Computed values

When PdSe6Br2 (P-1) is calculated with HSE06, the electronic dielectric constant is 6.86, the n is 2.62, the double refraction is 0.739, the reflectivity below the band gap is 0.200 and the optical polarizability is 37.9 Å³ per formula unit.
When Al2BaO7Sb2 (R32, No. 155) is calculated with r2SCAN, the electronic dielectric constant is 3.26, the ionic contribution to the dielectric constant is 4.94, the n is 1.80, the double refraction is 0.110, the reflectivity below the band gap is 0.082 and the optical polarizability is 21.2 Å³ per formula unit.
When BaFe4O7Y (C2, No. 5) is calculated with HSE06, the electronic dielectric constant is 5.12, the n is 2.26, the double refraction is 0.527, the reflectivity below the band gap is 0.150 and the optical polarizability is 24.7 Å³ per formula unit.
We ran HSE06 on CrLa3Mn3O12Sr (R3, No. 146) and found that its electronic dielectric constant is 9.24, its n is 3.04, its double refraction is 0.401, its reflectivity below the band gap is 0.255 and its optical polarizability is 41.1 Å³ per formula unit.
When WO3 (P21/c) is calculated with r2SCAN, the electronic dielectric constant is 5.35, the ionic contribution to the dielectric constant is 30.1, the n is 2.31, the double refraction is 0.302, the reflectivity below the band gap is 0.157 and the optical polarizability is 7.51 Å³ per formula unit. Experimentally, WO3 (phase not stated) has an electronic permittivity of 5 (298 K, evaporated film) and a refractive index of 2.2 (film, at 500 nm, effective index, CVD at 400 C on Si(111), as-deposited, ellipsometry).
We ran HSE06 on YF3 (Cmcm) and found that its electronic dielectric constant is 2.48, its n is 1.57, its double refraction is 0.066, its reflectivity below the band gap is 0.050 and its optical polarizability is 3.77 Å³ per formula unit. Experiment gives YF3 (Pnma) an electronic permittivity of 2.289 (along a, 295 K, polarized infrared reflectance) and a refractive index of 1.46 (at 2500 nm).
When Rb2Co(H2P2O7)2·2H2O (P-1, No. 2) is calculated with HSE06, the electronic dielectric constant is 2.28, the n is 1.51, the double refraction is 0.032, the reflectivity below the band gap is 0.041 and the optical polarizability is 26.5 Å³ per formula unit.
When Ag2In2GeS6 (Cc) is calculated with HSE06, the electronic dielectric constant is 5.61, the n is 2.37, the double refraction is 0.076, the reflectivity below the band gap is 0.165 and the optical polarizability is 37.6 Å³ per formula unit.
When BaSe (Pm-3m) is calculated with HSE06, the electronic dielectric constant is 6.00, the n is 2.45, the double refraction is 0.000, the reflectivity below the band gap is 0.177 and the optical polarizability is 9.21 Å³ per formula unit. Experiment gives BaSe (Fm-3m) a refractive index of 2.23 (at 675 nm). Experiment gives BaSe (rock-salt, Fm-3m) an electronic permittivity of 4.9.
We ran r2SCAN and r2SCAN+rVV10 on As2O4Sr (C2/m, No. 12) (remark: has imaginary modes) and found that its electronic dielectric constant is 3.52, its n is 1.88, its double refraction is 0.383, its reflectivity below the band gap is 0.093, its optical polarizability is 13.0 Å³ per formula unit and its highest polar LO phonon frequency is 820 cm⁻¹.
We ran r2SCAN and HSE06 on AuBaF4 (I4/mcm, No. 140) and found that its electronic dielectric constant is 2.52, its ionic contribution to the dielectric constant is 4.06, its n is 1.59, its double refraction is 0.050, its reflectivity below the band gap is 0.051 and its optical polarizability is 8.71 Å³ per formula unit.
When Cl18LuNb6 (R-3, No. 148) is calculated with HSE06, the electronic dielectric constant is 4.26, the n is 2.06, the double refraction is 0.017, the reflectivity below the band gap is 0.120 and the optical polarizability is 76.7 Å³ per formula unit.
When KO3Pd2 (R-3m, No. 166) is calculated with r2SCAN, the electronic dielectric constant is 5.67, the ionic contribution to the dielectric constant is 2.44, the n is 2.38, the double refraction is 0.997, the reflectivity below the band gap is 0.167 and the optical polarizability is 14.5 Å³ per formula unit.
We ran r2SCAN and r2SCAN+rVV10 on Ag2CdGeSe2Te2 (C2, No. 5) and found that its electronic dielectric constant is 10.4, its ionic contribution to the dielectric constant is 2.93, its n is 3.23, its double refraction is 0.211, its reflectivity below the band gap is 0.277 and its optical polarizability is 41.3 Å³ per formula unit.
We ran r2SCAN on F6GeZn2 (P-31m, No. 162) (remark: has imaginary modes) and found that its electronic dielectric constant is 2.88, its n is 1.70, its double refraction is 0.000, its reflectivity below the band gap is 0.067, its optical polarizability is 10.6 Å³ per formula unit and its highest polar LO phonon frequency is 458 cm⁻¹.
When gadolinium titanate (C2/m, No. 12) is calculated with r2SCAN and HSE06, the electronic dielectric constant is 3.67, the ionic contribution to the dielectric constant is 10.2, the n is 1.92, the double refraction is 0.049, the reflectivity below the band gap is 0.099 and the optical polarizability is 18.8 Å³ per formula unit. When Gd2Ti2O7 (Fd-3m) is measured, the refractive index is 2.34 (film, approximate).